With DD-RSH-CAM with spin-orbit coupling, we obtain for trisodium oxybromide antiperovskite a computed band gap of 5.49 eV.

Calculations on sulvanite-type copper niobium sulfide with HSE yield a computed band gap of 2.61 eV.

With G0W0 with spin-orbit coupling, we obtain for In7GaTe4Se16 (I-4, #82) a computed band gap of 2.31 eV.

With DD-RSH-CAM with spin-orbit coupling, we obtain for Sc6MoO12 (R-3, #148) a computed band gap of 4.63 eV.

Calculations on Sm2Te3 (Pnma) (start: r²SCAN) with GW (G₀W₀@r2SCAN) (remark: 4f levels left out) yield a computed band gap of 0.77 eV. When it is measured, the band gap is 0.7 eV.

Calculations on LiCa4B3N6 (Im-3m, #229) with GW (G₀W₀@r2SCAN) yield a computed band gap of 4.10 eV.

With HSE, we obtain for Rb2AgPS4 (P-1, #2) a computed band gap of 3.43 eV. Experimentally, it has a band gap of 2.6 eV (298 K, diffuse reflectance).

With HSE, we obtain for Gd2Te4O11 (C2/c, #15) a computed band gap of 4.65 eV.

Calculations on Rb2ZnSnS4 (I-4, #82) with DD-r2SCANH with spin-orbit coupling yield a computed band gap of 3.84 eV.

With G0W0 with spin-orbit coupling, we obtain for BaSr8Ca18O27 (R-3m) a computed band gap of 5.77 eV.

Calculations on ZrBe16Ge15As32 (P-4, #81) with r2SCANh yield a computed band gap of 1.29 eV.

Calculations on Ba2HfS4 (I4/mmm, #139) (start: r²SCAN) with GW (G₀W₀@r2SCAN) yield a computed band gap of 2.07 eV.

Calculations on Ru2Sn (Pnma) with HSE yield a computed band gap of 0.00 eV.

With DD-r2SCANH with spin-orbit coupling, we obtain for BeSnP2 (I-42d) a computed band gap of 1.65 eV.

Calculations on Si15AsF64 (P-43m, #215) with HSE yield a computed band gap of 2.30 eV.

With HSE, we obtain for Zr3In2N (P4132, #213) a computed band gap of 0.00 eV.

Calculations on Pt8Te (I4/mmm, #139) with r²SCAN yield a computed band gap of 0.00 eV.

With HSE, we obtain for eta-AuSn4 (Ccce) a computed band gap of 0.00 eV.

Calculations on Sc2AlN (C2/c, #15) with HSE yield a computed band gap of 0.00 eV.

Calculations on thallium pyrovanadate (P-3m1, #164) with DD-r2SCANH with spin-orbit coupling yield a computed band gap of 3.46 eV.

Calculations on Sr3In2O6 (I4/mmm) (start: r²SCAN) with GW (G₀W₀@r2SCAN) yield a computed band gap of 2.75 eV.

Calculations on Ti4SiN2 (Cmcm, #63) with r²SCAN yield a computed band gap of 0.00 eV.

With HSE, we obtain for double perovskite Ba2CaMoO6 a computed band gap of 3.54 eV.

Calculations on Ca23Zr4VO32 (Cmmm, #65) with r2SCAN0 yield a computed band gap of 4.65 eV.